Simulation summary

Compound; Space group; Case; Theory; Result; expt.
B1 aluminum nitride; -; -; CHGNet 0.3.0 (machine-learned potential); "polycrystalline longitudinal sound velocity 9.893 km/s; transverse sound velocity vt of the polycrystalline aggregate 5.787 km/s; Debye characteristic temperature from elastic data 939.9 K"; "AlN (P63mc): longitudinal speed of sound = 11 km/s, Debye temperature = 1150 K (298 K); AlN (wurtzite, P63mc): transverse speed of sound = 6333 m/s"
DyYN2; P4/mmm; -; MACE-MPA-0 (machine-learned potential); formation energy per atom -1.76 eV atom⁻¹; -
B2 PdAl; Pm-3m; -; r2SCAN; compression modulus 173 GPa; -
Ta2NbVGe2 (tantalum niobium vanadium germanide); P3m1, No. 156; -; rev-vdW-DF2; electronic DOS in a window of about ±0.4 eV centered on the Fermi energy 0.635 states/eV per atom; -
SnSiO4; Cmmm, No. 65; fixed SnGeO4 cell; PBE; Debye characteristic temperature from elastic data 613.5 K; -
WMo3S8; P-6m2; +2% biaxial strain in the (0001) plane, other dimensions held; HSE06@PBE; theoretical lowest direct bandgap 1.887 eV; -
Hf4AlSiC2; Pm, No. 6; under an applied pressure of 20 GPa; PBEsol; mean atomic volume 13.9 Å^3/atom; -
hcp magnesium; P63/mmc, No. 194; -; rSCAN; mean atomic volume 22.5 Å^3/atom; volume = 23.79 Å³/atom (diffraction)